1. SiGe (P-6m2), -1.5% biaxial strain in the (10-10) plane: LDA energy relative to the unstrained cell 6.206 meV/atom, mean in-plane stress, positive in tension -3.215 GPa
2. Cr2S3 (R-3): HSE06 calculated band gap 1.3 eV [experiment: band gap = 0.98 eV (powder, UV-Vis absorption)]